{"compound": "VIrSi", "space_group": "#216", "method": "r²SCAN", "bulk modulus B [GPa]": 219}
{"compound": "Rb5Ce2GdS8", "space_group": "#8", "method": "r²SCAN+rVV10", "bulk modulus B [GPa]": 38}
{"compound": "BiScO4", "space_group": "#2", "method": "r²SCAN+rVV10", "bulk modulus B [GPa]": 155}
{"compound": "MnAg5In2", "space_group": "#25", "method": "r²SCAN", "bulk modulus B [GPa]": 91}
{"compound": "calcium iridate", "space_group": "#14", "method": "r²SCAN", "bulk modulus B [GPa]": 145, "measured": "CaIrO3 (Cmcm): bulk modulus = 180.2 GPa (powder, in situ x-ray diffraction under pressure)"}
{"compound": "W2Re5CN2", "space_group": "#187", "method": "r²SCAN", "bulk modulus B [GPa]": 402}
{"compound": "KBa3BiTe2", "space_group": "#9", "method": "r²SCAN", "bulk modulus B [GPa]": 25}
{"compound": "In2Al4AsP5", "space_group": "#8", "method": "r²SCAN+rVV10", "bulk modulus B [GPa]": 82}
{"compound": "VRh4Cu3", "space_group": "#12", "method": "r²SCAN", "bulk modulus B [GPa]": 218}
{"compound": "Sr2CeZrO6", "space_group": "#14", "method": "r²SCAN", "bulk modulus B [GPa]": 139}
{"compound": "ThTiO4", "space_group": "#141", "method": "r²SCAN", "bulk modulus B [GPa]": 165}
{"compound": "Na2ReO4", "space_group": "#139", "method": "r²SCAN", "bulk modulus B [GPa]": 109}
{"compound": "delafossite CuCoO2", "method": "r²SCAN+U", "bulk modulus B [GPa]": 201}
{"compound": "YSb4Te2", "space_group": "#166", "method": "r²SCAN+D4", "bulk modulus B [GPa]": 38}
{"compound": "Ti3VPt4Si4", "space_group": "P-43m", "method": "r²SCAN", "bulk modulus B [GPa]": 179}
{"compound": "Y2OsPtAl2", "space_group": "Pmc21", "method": "r²SCAN", "bulk modulus B [GPa]": 123}
{"compound": "Pd5PbAs", "space_group": "#123", "method": "r²SCAN", "bulk modulus B [GPa]": 146}
{"compound": "SrCdHf2O6", "space_group": "#26", "method": "r²SCAN", "bulk modulus B [GPa]": 174}
{"compound": "Sr14Sn3As12", "space_group": "#146", "method": "r²SCAN+rVV10", "bulk modulus B [GPa]": 43}
{"compound": "CuMo2O6", "space_group": "#38", "method": "r²SCAN+U", "bulk modulus B [GPa]": 114}
{"compound": "Al7Sb5Te3", "space_group": "#160", "method": "r²SCAN+rVV10", "bulk modulus B [GPa]": 47}
{"compound": "Pt3GaSi5", "space_group": "#31", "method": "r²SCAN", "bulk modulus B [GPa]": 152}
{"compound": "Mn2FeNiGe2", "space_group": "P21/m", "method": "r²SCAN", "bulk modulus B [GPa]": 119}
{"compound": "KNaAl2Te2S2", "space_group": "#90", "method": "r²SCAN+rVV10", "bulk modulus B [GPa]": 27}